Simulation summary

chalcopyrite InGaAs2 was studied in PET-OMAD-S (machine-learned potential), where its V/N equals 25.3 A^3/atom.
Within DFT-HSE06, MgTiIrGa [F-43m] is found to have a V/N of 14.8 A^3/atom.
Within DFT-HSE06, MnCo2Zn4 [R-3m] (remark: doubtful) is found to have a V/N of 14.1 A^3/atom.
BaInGeH [P3m1] was studied in LAK, where its V/N equals 25.3 A^3/atom.
Sc4SiSe3 [I4/mmm] was studied in DFT (LDA), where its V/N equals 19.2 A^3/atom.
Within DFT (LDA), TaAgPtPd [I-4m2] is found to have a V/N of 15.3 A^3/atom.
Ta4Nb3 [R-3m] was studied in mBEEF, where its V/N equals 17.4 A^3/atom.
LaY4 [I4/m] was studied in vdW-DF3-opt2, where its V/N equals 32.2 A^3/atom.
Within LDA+U, RbLiZnF6 [P312] is found to have a V/N of 13.6 A^3/atom.
MgZnSSe [R3m] was studied in PET-OMat-S+D3(BJ) (machine-learned potential), where its V/N equals 22.5 A^3/atom.
Within vdW-DF2, ScNi [Pm-3m] is found to have a V/N of 16.7 A^3/atom. Experiment gives it a volume of 15.94 Å³/atom (diffraction).
NbPt2Ni [I-4m2] was studied in PET-OMat-S (machine-learned potential), where its V/N equals 14.9 A^3/atom.
Within r2SCAN+D3(BJ), tellurium(IV) oxide [Aea2] is found to have a V/N of 14.3 A^3/atom. Experiment gives TeO2 (P41212) a volume of 14.66 Å³/atom (diffraction).
BaPtZnIn [R3m] (-0.75% uniaxial strain along [0001]) was studied in DFT-HSE06, where its V/N equals 26.8 A^3/atom.
Within BEEF-vdW, Zn2SeTe [Pmm2] is found to have a V/N of 27.0 A^3/atom.
Within HSE06+D3(BJ), VSCl [C2/m] is found to have a V/N of 17.7 A^3/atom.